With PBE0, we obtain for InGaZnO4 [R3m] a calculated largest energy gap near the Fermi level of 3.757 eV and a calculated energy gap between occupied and unoccupied states of 3.757 eV. Experimentally, InGaZnO4 (R-3m) has a band gap of 3.27 eV (powder, optical gap).

With rev-vdW-DF2, we obtain for a 2D sheet of 4H-PbI2 [P6_3mc] (3-layer slab) a valence band maximum below the vacuum level of 6.36 eV.

With r2SCAN meta-GGA, we obtain for Hg1 Mg1 Te4 Zn2 [Pm] a V/N of 31.3 Å³ per atom.

With r2SCAN meta-GGA, we obtain for the (001) surface of Zr2NbCN2 [I4/mmm] (13.7 Å film) an E_surf of 1.17 J/m2.

Calculations on As1 Co1 Sc2 [Amm2] with PET-OMat-S (machine-learned potential) (remark: without LO-TO splitting) yield a maximum zone-center phonon frequency (no LO-TO splitting) of 253 1/cm.

Calculations on the (010) face of B1 Mg2 [C2/m] (9.4-Å-thick slab) with HSE06 hybrid DFT (remark: doubtful: it includes the strain energy of another functional's geometry) yield an E_surf of 1.24 J/m2.

With HISS, we obtain for the (001) face of C5 Hf2 Nb1 Ta2 [I4/mmm] (11.2-Å-thick slab) a calculated bandgap energy of 0.00 eV.

With DFT (PBEsol), we obtain for Al incorporated on the Pb sublattice in Cl6 Cs1 In1 Pb1 [P312] (on 1 of 6 sublattice sites) (remark: doubtful) a net spin magnetisation per cell of 0.500 Bohr magnetons and a maximum local spin moment of 0.056 Bohr magnetons.

With r2SCAN meta-GGA, we obtain for the (100) face of Cs1 Na1 Sb1 [I4/mmm] (5.5-Å-thick slab) an average nearest-neighbour interatomic distance of 3.288 Å, a separation of the film's two opposite outermost atomic planes of 6.627 Å and a min. internuclear distance of 2.951 Å.

Calculations on Mo3 Nb4 V2 [P-3m1] with PET-OMat-S (machine-learned potential) (remark: without LO-TO splitting) yield a maximum zone-center phonon frequency (no LO-TO splitting) of 245 1/cm.

Calculations on Ru incorporated on the Nb sublattice in C1 Nb2 [P-3m1] (on 1 of 18 sublattice sites) with r2SCAN meta-GGA yield a cell length a of 3.125 Å, a lattice parameter c of 4.944 Å, an average distance from the impurity site to the 3 nearest atoms of 2.152 Å and a volume change per atom of -1.247 %.

With r2SCAN meta-GGA, we obtain for the (100) face of ordered Cd0.6Hg0.4Te [Imm2] (9.2-Å-thick slab) a valence band maximum below the vacuum level of 5.37 eV.

With optB88-vdW, we obtain for the (100) face of Ag1 Al1 S2 [Pna2_1] (6.6-Å-thick slab) an EA of 3.64 eV.

Calculations on the (110) face of quaternary Heusler TiFeCoSn (4.2-Å-thick slab) with r2SCAN meta-GGA (remark: doubtful) yield a net magnetic moment μ of 0.65 Bohr magnetons per atom.

With r2SCAN meta-GGA, we obtain for Ta1 V2 W3 [P4/mmm] a cell length a of 3.123 Å and a lattice parameter c of 9.376 Å.

Calculations on Au4ZnCdSi2Se8 [Pm] with HSE06 hybrid DFT yield a V/N of 26.0 Å³ per atom.